Calculated properties

DFT-LDA run on Sn3Se5S, two-dimensional structure, +1% biaxial strain in its plane finished: electron affinity χ = 5.6 eV
GGA-PBEsol run on BAlP2 in R3m finished: lowest ω_opt(Γ) (< 0 if imaginary) = 128.7 cm-1, relative permittivity ε_r (electronic contribution, averaged over directions) = 9.934
GGA-PBE run on tetragonal ordered Hf0.5Zr0.5O2 in P-4m2 finished: calculated band gap = 4.3 eV
r²SCAN run on K2TaCl6 in Fm-3m finished: a-axis lattice constant = 9.870 Å, crystallographic density D_x = 3.260 g/cc, mean nearest-neighbour (NN) spacing = 2.644 Å, shortest K nearest-neighbour distance = 3.490 Å, first-shell K bond distance (max.) = 3.490 Å [measured: a = 9.979 Å (cubic K2PtCl6-type, 300 K, powder XRD); K2TaCl6 (phase not stated): density = 3.017 g/cm³]
r²SCAN run on delafossite CuTaN2 in R-3m, +2.4% biaxial strain in the (0001) plane finished: a-axis lattice constant = 3.218 Å, c lattice constant = 17.22 Å, crystallographic density D_x = 8.790 g/cc, mean nearest-neighbour (NN) spacing = 1.916 Å, shortest N nearest-neighbour distance = 1.848 Å, first-shell N bond distance (max.) = 1.848 Å [measured: unstrained CuTaN2 (R-3m): a = 3.136, c = 17.438 Å (293 K, diffraction)]
GGA-PBE run on trigonal ordered Cd0.5Zn0.5S in P3m1, +2% uniaxial strain along [11-20] finished: hole effective mass m_h* harmonically averaged over directions = 0.393 m_e, ΔE vs. the undeformed cell = 1.506 meV per atom, axial stress under uniaxial loading (tensile positive) = 1.179 GPa
GGA-PBEsol run on orthorhombic ordered In0.5Al0.5Sb in Pmn21, -0.75% biaxial strain in the (100) plane finished: first-shell In bond distance (max.) = 2.810 Å, ε_zz (z normal to the (100) plane) = 0.564 %
GGA-PBEsol run on hexagonal VFeGe in P-62m finished: crystallographic density D_x = 7.891 g/cc, mean nearest-neighbour (NN) spacing = 2.399 Å, a-axis lattice constant = 6.348 Å, c lattice constant = 3.246 Å, average distance from the V site to its 11 nearest neighbors = 2.647 Å
GGA-PBE run on akimotoite (MgSiO3) finished: calculated band gap = 5.8 eV [measured: MgSiO3 (enstatite, Pbca): band gap = 8.8 eV (300 K, normal-incidence specular reflectance)]
MACE-MPA-0 (machine-learned potential) run on tetragonal Cu2PtNiAl4 in P4/mmm finished: Voigt–Reuss–Hill shear modulus = 32.73 GPa, modulus of elasticity (Hill average) = 91.61 GPa, stiffness matrix element C11 = 160.7 GPa, stiffness matrix element C12 = 146.3 GPa, stiffness matrix element C13 = 148.5 GPa, stiffness matrix element C33 = 161.5 GPa
GGA-PBEsol run on cubic AlNbMo2 in Fm-3m finished: calculated band gap = 0.0 eV
SevenNet-0+D3(BJ) (machine-learned potential) run on trigonal YScGaN3 in P3m1 finished: lowest ω_opt(Γ) (< 0 if imaginary) = 89.25 cm-1
GGA-PBEsol run on rhombohedral BaZrPI in R3m, -1.6% biaxial strain in the (10-10) plane (remark: doubtful) finished: density of states N(E) averaged over approximately E_F ± 0.2 eV = 0.352 states/eV per atom
PET-OMAD-S (machine-learned potential) run on hexagonal LaGa2 in P6/mmm finished: ΔH_f = -0.6 eV atom⁻¹ [measured: formation enthalpy = -208 kJ/mol (give or take 0.025, by direct synthesis calorimetry)]
PET-OMat-S (machine-learned potential) run on cubic BaCuGaH6 in F-43m finished: lowest ω_opt(Γ) (< 0 if imaginary) = 122.3 cm-1
GGA-PBEsol run on monoclinic Sc3GaAl2N6 in Cm, on the lattice of Sc3InAl2N6 (remark: doubtful) finished: hole effective mass m_h* harmonically averaged over directions = 4.067 m_e
GGA-PBE run on Sc2CuGa8 in P4/mmm, on the lattice of Lu2CuGa8 finished: density of states N(E) averaged over approximately E_F ± 0.4 eV = 0.410 states/eV per atom
DFT-LDA run on MoReTe4 in Cm (remark: doubtful: it includes the strain energy of another functional's geometry) finished: ΔH_f = -0.1 eV atom⁻¹
GGA-PBE run on orthorhombic ZnBi2TiO6 in Amm2 finished: energy relative to the P4mm phase = -10.67 meV per atom
GGA-PBEsol run on rhombohedral ordered ScIn0.5Ga0.5O3 in R3, +2.4% uniaxial strain along [11-20] finished: ΔE vs. the undeformed cell = 4.256 meV per atom, axial stress under uniaxial loading (tensile positive) = 5.230 GPa
r2SCAN+rVV10 run on monoclinic YSc4GaN6 in Cm finished: electron band mass = 0.29 m_e
GGA-PBEsol run on tetragonal Sr2TiCoO6 in P4/mmm (remark: doubtful: the k-mesh, or the interpolation on it, may be too coarse) finished: net magnetization = 0.2 Bohr magnetons per atom
PET-OMat-S (machine-learned potential) run on HfCrC2 in P4/mmm (remark: not the ground state; without LO-TO splitting) finished: highest phonon wavenumber at q = 0 (without LO–TO splitting) = 705 cm-1
GGA-PBE run on face-centered cubic Rh finished: density of states N(E) averaged over approximately E_F ± 0.2 eV = 1.383 states/eV per atom, mean carrier speed at the Fermi energy = 5.853 10⁵ m/s, Voigt–Reuss–Hill shear modulus = 155.0 GPa, modulus of elasticity (Hill average) = 387.2 GPa, stiffness matrix element C11 = 414.0 GPa, stiffness matrix element C44 = 186.7 GPa [measured: shear modulus = 150 GPa (fcc, 293 K), Young's modulus = 379.06 GPa (fcc), C11 = 412.6 GPa (single crystal, 300 K), C44 = 184 GPa (single crystal)]
GGA-PBE run on LiPb2O6I in Fm-3m, +3% biaxial strain in the (111) plane (remark: doubtful) finished: hole effective mass m_h* harmonically averaged over directions = 1.755 m_e
r²SCAN run on trigonal PtSnV2Se8 in P3m1 finished: density of states N(E) averaged over approximately E_F ± 0.4 eV = 0.442 states/eV per atom, spin polarisation in the vicinity of the Fermi level = 71.54 %, maximum spin magnetic moment on a single atom = 1.501 μB
PET-OMat-S (machine-learned potential) run on wurtzite GaN, -1.5% biaxial strain in the (0001) plane finished: volume per atom = 11 Å³ per atom [measured: unstrained GaN (P63mc): volume = 11.52 Å³/atom (diffraction)]
r2SCAN+rVV10 run on rhombohedral Sb2Se2Te in R-3m, -1% biaxial strain in the (0001) plane finished: calculated lowest direct bandgap = 0.329 eV
GGA-PBE run on hexagonal MoCo in P-6m2 finished: net magnetization = 0.3 Bohr magnetons per atom
GGA-PBE run on rhombohedral AgFeOS in R3m finished: ΔH_f = -0.4 eV atom⁻¹
PBE+U run on RbLiFeO2 in C2/m finished: a-axis lattice constant = 12.02 Å, unit-cell parameter b = 3.353 Å, c lattice constant = 8.382 Å, β (conventional cell) = 112.1 degrees
rigid-ion Morse (force field) run on monoclinic ordered Mg0.5Zn0.5O in Cm, Cm order with 44% unlike pairs finished: energy difference ΔE with respect to the Cm arrangement having 56% dissimilar-atom pairs = 0.488 meV per atom